Pt3IrSi4 [Pm, monoclinic] by r2SCAN → density of states within about 0.4 eV of the Fermi level 0.210 states/eV per atom
AlPdLi2 [F-43m, cubic], (110) surface, 6.5 Å film by PBE → mean distance to the nearest neighbour 2.553 Å, distance between the film's outermost nuclei 4.670 Å, shortest distance between two atoms 2.442 Å
GaInS2 [R3m, rhombohedral], sheet, 1 layer by HSE06@PBE (remark: doubtful) → electron affinity 4.22 eV
SnPbSTe [R3m, rhombohedral], (11-20) surface, 4.4 Å film by PBE → surface energy 0.13 J/m2
1T-hafnium(IV) selenide by rSCAN → theoretical band gap 0.55 eV; vs expt.: band gap = 1.22 eV (CdI2-type layered hexagonal, single crystal, 300 K, optical absorption)
AlGa2As2Sb [P3m1, trigonal], (11-20) surface, 8.4 Å film by PBE → mean distance to the nearest neighbour 2.509 Å, distance between the film's outermost nuclei 7.276 Å, shortest distance between two atoms 2.453 Å
AlSb [Cmc21], Pb substituting for Al, under +1.2% of biaxial strain in the (11-20) plane, 1 in 16 by PBE+D3 → theoretical widest gap near the Fermi level 0.437 eV, theoretical gap between filled and empty levels 0.000 eV; vs expt.: undoped AlSb (zincblende, F-43m): band gap = 1.58 eV (300 K)
Si2GeO6 [C2, monoclinic] by PBEsol → mean electron mass 0.52 m_e
SnSTe [Pm, monoclinic] by PBE+D3(BJ) → energy of formation -0.27 eV/atom
tungsten disulphide, sheet by LDA → ionization energy 5.95 eV
indium(III) phosphide, (110) surface, 4.2 Å film by PBE+D3(BJ) → electron affinity 3.61 eV; vs expt.: electron affinity = 4.38 eV (single crystal, (110) face, photoelectric threshold minus gap)
alpha-titanium(III) chloride by LDA → volume 20.5 Å³/atom; vs expt.: volume = 24.04 Å³/atom (diffraction)